First-principles data

PBEsol gives MgGeAl2In2S8 [Cm] a density of states N(E) averaged over approximately E_F ± 0.4 eV of 0.097 states/eV per atom.

r2SCAN gives Ga4SnSb2Te [Cm] a density of states N(E) averaged over approximately E_F ± 0.4 eV of 0.086 states/eV per atom and a relative energy vs. I-42m ordering of 29.66 meV per atom.

PBEsol predicts that La2Co2SiGeP2 [P2_1/m] (alternating spin-up and spin-down (010) planes) has a density of states N(E) averaged over approximately E_F ± 0.4 eV of 0.622 states/eV per atom, a largest single-site spin moment (m_max) of 0.000 μB and a ΔE vs. the FM-initialized calculation of 0.03 meV per Co atom.

vdW-DF-C09 gives Pt5Cu7 [Cm] ((001) in-plane biaxial strain of -1.5%) a density of states N(E) averaged over approximately E_F ± 0.4 eV of 0.614 states/eV per atom.

GAM gives Hf5ZrMnZn5 [Imm2] a density of states N(E) averaged over approximately E_F ± 0.4 eV of 0.477 states/eV per atom.

HSE06 predicts that B2Al5As4Bi3 [R3m] has a density of states N(E) averaged over approximately E_F ± 0.4 eV of 0.069 states/eV per atom.

r2SCAN gives Sb4MnSe8 [R-3m] a density of states N(E) averaged over approximately E_F ± 0.4 eV of 0.392 states/eV per atom, a spin polarisation near the Fermi level of 8.45 % and a largest single-site spin moment (m_max) of 4.257 μB.

PBEsol predicts that Ag3BiSe4 [Pmm2] has a density of states N(E) averaged over approximately E_F ± 0.4 eV of 0.638 states/eV per atom and a relative energy vs. I-42m ordering of 33.87 meV per atom.

LDA (VWN) gives La2FePdGe4 [Amm2] (NM calculation) a density of states N(E) averaged over approximately E_F ± 0.4 eV of 0.790 states/eV per atom.

optB88-vdW gives Mg2Hg2Zn3CuS8 [Pm] (on the lattice of Mg2Hg2Zn3CdS8) a density of states N(E) averaged over approximately E_F ± 0.4 eV of 0.320 states/eV per atom.

mBEEF predicts that Ca2NiO4 [I4/mmm] (spins ferromagnetic) has a density of states N(E) averaged over approximately E_F ± 0.4 eV of 0.578 states/eV per atom and a largest single-site spin moment (m_max) of 0.330 μB.

r2SCAN predicts that Ta3WB4 [Pm] has a density of states N(E) averaged over approximately E_F ± 0.4 eV of 0.260 states/eV per atom and a relative energy vs. Cm ordering of -0.789 meV per atom.

HSE06+D3(BJ) gives Pt3PdTe8 [R-3m] a density of states N(E) averaged over approximately E_F ± 0.4 eV of 0.243 states/eV per atom.

r2SCAN+D3(BJ) predicts that Ru2CuAl6 [C2/c] (-1.5% uniaxial deformation along [010]) has a density of states N(E) averaged over approximately E_F ± 0.4 eV of 0.437 states/eV per atom, an E_strained − E_unstrained of 0.549 meV per atom and a uniaxial tensile stress (negative in compression) of -0.201 GPa.

SG4 predicts that Sr2Ni2SnSi3 [Cm] (ε = +1.5% along [100], all other strain components zero) has a density of states N(E) averaged over approximately E_F ± 0.4 eV of 0.469 states/eV per atom.

HSE06 gives Cu3IrIn8 [Pm-3m] (at 3 gigapascals) (remark: doubtful) a density of states N(E) averaged over approximately E_F ± 0.4 eV of 0.353 states/eV per atom.

r2SCAN gives Cu3AgPb2Te6 [P1] a density of states N(E) averaged over approximately E_F ± 0.4 eV of 0.497 states/eV per atom.

r2SCAN+rVV10 gives Ge3Ga2Se3Te3 [R3m] a density of states N(E) averaged over approximately E_F ± 0.4 eV of 0.196 states/eV per atom.

r2SCAN predicts that Zr3Pb3C4Ge2 [Pmm2] has a density of states N(E) averaged over approximately E_F ± 0.4 eV of 0.409 states/eV per atom.

optB88-vdW predicts that La2Fe4AsPN2 [Amm2] (ferromagnetic) has a density of states N(E) averaged over approximately E_F ± 0.4 eV of 0.785 states/eV per atom and a largest single-site spin moment (m_max) of 0.007 μB.

SCAN gives RuIrO4 [Pmn2_1] ((001) in-plane biaxial strain of +1.2%) (remark: doubtful: the average over energy may be far from the value at the Fermi level itself, and can even change the other way) a density of states N(E) averaged over approximately E_F ± 0.4 eV of 0.458 states/eV per atom.

PBEsol predicts that Co6Sn5Al [Cmmm] has a density of states N(E) averaged over approximately E_F ± 0.4 eV of 0.673 states/eV per atom, a spin polarisation near the Fermi level of -40.18 % and a largest single-site spin moment (m_max) of 0.712 μB.

LDA predicts that ScMn2Al5 [I4/mmm] ((001) in-plane biaxial strain of +1.6%) has a density of states N(E) averaged over approximately E_F ± 0.4 eV of 0.512 states/eV per atom and a largest single-site spin moment (m_max) of 2.310 μB.

PBEsol predicts that CrN [I4/mmm] (-1% uniaxial deformation along [100]) has a density of states N(E) averaged over approximately E_F ± 0.4 eV of 0.787 states/eV per atom, a largest single-site spin moment (m_max) of 2.115 μB, an E_strained − E_unstrained of 1.017 meV per atom and a uniaxial tensile stress (negative in compression) of -3.483 GPa. In the lab, unstrained CrN (orthorhombic antiferromagnetic, Pnma) shows an ordered moment of 2.36 μB (for Cr, neutron diffraction).